When rock-salt ZrN (space group #225) is calculated with RPBE, the volume per atom is 12.4 Å³/atom. When it is measured, the volume is 11.99 Å³/atom (diffraction).

When K3AgH2N2 (space group #160) is calculated with DFT (PBE), the volume per atom is 19.3 Å³/atom.

When AuZr2 (space group #139) is calculated with SevenNet-l3i5 (machine-learned potential), the volume per atom is 21.5 Å³/atom. Experiment gives it a volume of 20.52 Å³/atom (diffraction).

We ran PET-OMat-S (machine-learned potential) on HfTiNbN3 (space group #44) and found that its volume per atom is 10.9 Å³/atom.

We ran DFT-LDA on Co4Al3Fe (space group #229) and found that its volume per atom is 10.9 Å³/atom.

We ran DFT (PBEsol) on Li4H4SeSO10 (space group #1) and found that its volume per atom is 10.7 Å³/atom.

We ran DFT (PBE) on CuO (space group #131) and found that its volume per atom is 11.2 Å³/atom. Experimentally, CuO (C2/c) has a volume of 9.85 Å³/atom (diffraction).

When NaSnS2 (space group #166) is calculated with SevenNet-l3i5 (machine-learned potential), the volume per atom is 22.7 Å³/atom.